Simulation summary

We ran r²SCAN on Ge replacing C (Ge_C) (next to 6 Cr) in C1 Cr1 Ga1 Ta1 in P3̄m1, #164 (1/8 substitution) (remark: doubtful: the cells may be in different spin or electronic states, so their differences needn't come from the stated change) and found that its a-axis length is 3.088 angstrom, its lattice parameter c is 13.12 angstrom, its mean distance between the dopant and its 6 nearest neighbours is 2.322 angstrom and its volume change per atom is 7.405 %.
When Cd replacing Ag (Cd_Ag) (4-fold site) in Ag3 Ba2 Ga1 Sn4 in P4̄m2, #115 (1/12 substitution) is calculated with r²SCAN, the a-axis length is 4.780 angstrom, the lattice parameter c is 11.78 angstrom, the mean distance between the dopant and its 4 nearest neighbours is 2.888 angstrom and the volume change per atom is 0.574 %.
We ran r²SCAN on C18 La1 W17 in R3m, #160 and found that its a-axis length is 8.849 angstrom and its lattice parameter c is 17.14 angstrom.
When Co2 Er1 Si2 in I4/mmm, #139 is calculated with GGA-PBEsol, the a-axis length is 3.808 angstrom and the lattice parameter c is 9.717 angstrom. Experimentally, it has a = 3.874, c = 9.704 Å (295 K, diffraction).
When Co2CuAl2 in R-3m is calculated with r²SCAN, the a-axis length is 2.672 angstrom and the lattice parameter c is 30.58 angstrom.
When Ag replacing Pd (Ag_Pd) (6-fold site) in Al1 Lu1 Pd1 in P31m, #157 (1/9 substitution) is calculated with r²SCAN, the a-axis length is 7.172 angstrom, the lattice parameter c is 3.845 angstrom, the mean distance between the dopant and its 6 nearest neighbours is 2.655 angstrom and the volume change per atom is 0.684 %.
When Al replacing Co (Al_Co) in CsCl-type cobalt monosilicide (1/16 substitution) is calculated with r²SCAN, the a-axis length is 2.778 angstrom, the mean distance between the dopant and its 8 nearest neighbours is 2.497 angstrom and the volume change per atom is 1.620 %.
When Hf substituting for Lu in LuCuPbSe3 in Cmcm (1 in 6) is calculated with r²SCAN, the a-axis length is 3.989 angstrom, the lattice parameter b is 13.55 angstrom, the lattice parameter c is 10.35 angstrom, the mean distance between the dopant and its 6 nearest neighbours is 2.719 angstrom and the volume change per atom is -0.954 %.
We ran r²SCAN on In3 S4 in Fd3̄m, #227 and found that its a-axis length is 11.05 angstrom, its volumetric mass density is 4.654 g cm⁻³, its mean nearest-neighbour (NN) spacing is 2.588 angstrom and its average bond length from S to its 4 closest atoms is 2.643 angstrom. As measured, it has a = 10.724 Å (diffraction).
We ran r²SCAN on Mn replacing Ge (Mn_Ge) in germanium diselenide in I4̄2d, #122 (1/16 substitution) and found that its a-axis length is 5.942 angstrom, its lattice parameter c is 9.514 angstrom, its mean distance between the dopant and its 4 nearest neighbours is 2.370 angstrom and its volume change per atom is -0.784 %.
When Cr1 Ru2 Sn1 in R3̄m, #166 is calculated with r²SCAN, the a-axis length is 4.378 angstrom and the lattice parameter c is 10.71 angstrom.
When Cr substituting for Ti in rock-salt TiC in Fm-3m (1 in 16) is calculated with r²SCAN, the a-axis length is 4.309 angstrom, the mean distance between the dopant and its 6 nearest neighbours is 2.114 angstrom and the volume change per atom is -1.285 %.